Calculated properties

Zn2ScGa3O8 in R-3m by r2SCAN+D3(BJ) => bulk modulus K 190 GPa
MnPtS4 in P2/m, two-dimensional (2D) nanosheet, 2-layer by DFT (PBE) => electron affinity 5.55 eV
NaLiAu2Ge2 in Imm2, neutral sodium vacancy defect, 24-atom supercell, referenced to the pure elements by PET-OMat-S (machine-learned potential) => E_f 1.39 eV
Al3P2As in Pmn21 by PET-OMAD-S (machine-learned potential) => V/N 21.2 Å³ per atom
MgPbSeTe (11-20) surface in R3m, 8.5 Å thick layer by r2SCAN meta-GGA => surface energy 0.29 J m-2
Bi4S3Te3 in Cm, sheet, 1 layer by r2SCAN+rVV10 (remark: doubtful: it includes the strain energy of another functional's geometry) => formation energy from the elements -0.28 eV/atom
CuNiZn2S8 in P-1 by r2SCAN meta-GGA => mean interatomic distance between copper and its 6 nearest neighbouring atoms 2.457 Å
SnSi3 (010) surface in Fmm2, 19.2 Å film with H-terminated surfaces by DFT (PBEsol) => film thickness t between the outermost non-hydrogen atom centers 17.91 Å, closest contact distance among atoms other than hydrogen 2.356 Å
CdHg3S4 in P-43m by Stillinger-Weber (force field) => bulk modulus K 67 GPa
ε-MoO3, two-dimensional (2D) nanosheet, thickness 1 layer by DFT (PBEsol) => valence band maximum below the vacuum level 8.45 eV [experimental value: MoO3 (Pnma): ionisation energy 9.5 eV]
NaAg2 in Fd-3m by r2SCAN meta-GGA => D(E) averaged from about 0.4 eV below to about 0.4 eV above EF 0.276 states/eV per atom
Si4C3Sn in P3m1 by GFN1-xTB (tight binding) => bulk modulus K 137 GPa
hexagonal diamond Si (0001) surface, 15.9 Å film with H-terminated surfaces by HSE06 hybrid DFT => calculated bandgap 1.28 eV [experimental value: bulk Si (4-layer polytype, P63/mmc): band gap 1.2 eV (optical transmission)]
2H-NbS2, neutral niobium vacancy defect, 24-site supercell, μ_Nb at the Nb-rich limit by PET-MAD-S 1.6 (machine-learned potential) (remark: doubtful: it includes the strain energy of another functional's geometry) => E_f 6.17 eV
NbWS3Se in P3m1, neutral oxygen interstitial defect, 24-atom simulation cell by PBE+D3(BJ) => max. displacement of host atoms 0.745 Å
brannerite CdV2O6 by optB88-vdW => formation energy from the elements -2.53 eV/atom